With HSE06@PBE, we obtain for a two-dimensional crystal of Nb3Br8 [R-3m] (layer count 2) a calculated band gap of 0.3 eV. In experiments on bulk Nb3Br8 (layer-dimerized low-temperature phase, R-3m), the optical gap is 0.37 eV (single crystal, FTIR transmission spectroscopy).
Calculations on ScGaAl2N4 [Pm] with LDA yield a volume of 11 Å³ per atom.